Calculated properties

Compound, Space group, System, Functional, Remark, Result, observed
PbMnTeO6, "P312, No. 149", "(11-20) face, d_slab = 10.2 Å", PBEsol, not the ground state, electron affinity (EA) 5.60 eV, -
In5Sc3, "Cmmm, No. 65", "V_In^{0} (site 2 of 3), 32-site supercell, μ_In at the In-rich limit", vdW-DF3-opt2, doubtful: it includes the strain energy of another functional's geometry, formation energy E_f 1.57 eV, -
MoCrAs2, "Pmc2_1, No. 26", "(110) face, d_slab = 14.5 Å", r²SCAN, doubtful, net magnetization 0.49 μB/atom, -
MgMoF6, C2/m, "S substituting for F (site 1 of 2), 1 in 24", rVV10, -, computed largest energy gap near the Fermi level 1.401 eV; computed energy separation between the highest filled and lowest empty states 0.210 eV, -
Al2Mo, "Cmcm, No. 63", "(001) face, d_slab = 11.0 Å", LDA, -, density of states within about 0.2 eV of the Fermi energy 0.618 states/eV per atom, -
MoCs2Br6, "Fm-3m, No. 225", "Cl_Br, site fraction 1/24", r²SCAN, -, density of states within about 0.4 eV of the Fermi energy 0.334 states/eV per atom; spin polarization around the Fermi energy 99.88 %; total magnetic moment per cell 8 μ_B; maximum spin magnetic moment on a single atom 1.625 μ_B, -
GaPt6La2, "C2/m, No. 12", -, r²SCAN, -, cell length a 9.838 Å; unit cell dimension b 5.694 Å; cell length c 6.343 Å; density 14.62 g cm⁻³; average nearest-neighbor distance 2.648 Å; β (conventional cell) 103.9 °, -
Au5Ag, Amm2, "neutral Ag vacancy, 36-atom cell, Ag-rich", PBEsol, -, formation energy E_f 0.86 eV, -
ZnNiPt2, "P4/mmm, No. 123", "V_Zn^{0}, relative to the pure elements, supercell of 32 atoms", MS1, doubtful: it includes the strain energy of another functional's geometry, formation energy E_f 1.34 eV, -
W2MoReS8, Imm2, "neutral S vacancy (site 1 of 4), 24-atom cell", LDA, -, density of states within about 0.4 eV of the Fermi energy 0.203 states/eV per atom, -
Pd2SrAsP3, "Imm2, No. 44", -, r²SCAN, -, bulk modulus B 93 GPa, -
Pt3Ni2Sc, "Cmmm, No. 65", -, MACE-MPA-0 (machine-learned potential), -, E_form -0.51 eV per atom, -
Fe2P2O7, C2/m, -, r²SCAN, -, volume 11.0 Å³ per atom, "Fe2P2O7 (P21/c): volume = 10.37 Å³/atom (296 K, diffraction)"
Au3SbBi2, -, "thin film exposing the (100) face, approximately 14 Å in thickness, {11-20}-oriented in the parent hexagonal frame, arsenic in place of the outermost bismuth", HSE06, doubtful: this k-mesh is coarse for a metal, work function φ 4.93 eV, -
AuPd4Ba2Ge3, "P-4m2, No. 115", "Hg_Au, site fraction 1/4", PET-MAD-S 1.6 (machine-learned potential), -, substitution energy E_sub -0.09 eV, -
MnLiNaI4, "I-4, No. 82", -, PBEsol, -, elastic modulus C33 7.48 GPa; elastic modulus C44 2.95 GPa; maximum spin magnetic moment on a single atom 4.364 μ_B; Hill-averaged Poisson ratio 0.371; longitudinal wave velocity of the polycrystalline aggregate 1.576 km/s; shear sound speed (polycrystalline) 0.714 km/s, -
In2CS, "R-3m, No. 166", -, HSE06, -, computed VBM–CBM gap 0.00 eV, -
Zr2ZnIn, -, "(100) film, about 11 Å thick ({110} on the underlying tetragonal axes)", HSE06, -, density of states within about 0.2 eV of the Fermi energy 0.741 states/eV per atom, -
MoW3Ta3, "Cm, No. 8", -, HSE06, -, density of states within about 0.4 eV of the Fermi energy 0.541 states/eV per atom, -
Rh5Sn, Cmmm, "neutral Sn vacancy, 36-atom cell, Rh-rich", r²SCAN+D3(BJ)-ATM, -, formation energy E_f 2.45 eV, -
Ga3P2As, "P6_3mc, No. 186", "In_Ga (next to 1 As and 3 P), site fraction 1/24", LDA, doubtful: it includes the strain energy of another functional's geometry, substitution energy E_sub 0.47 eV, -
Rh2CoAl4, P4/mmm, "neutral Rh-on-Co antisite, 28-atom cell", r²SCAN, -, average outward movement of the atoms coordinating the defect site 0.024 Å; maximum host-atom displacement 0.034 Å, -
In5Hf2, "P4/mbm, No. 127", "(100) face, d_slab = 10.2 Å", HSE06, -, computed VBM–CBM gap 0.00 eV, -
La4N2O, "R-3m, No. 166", -, r²SCAN, -, volume 21.3 Å³ per atom, -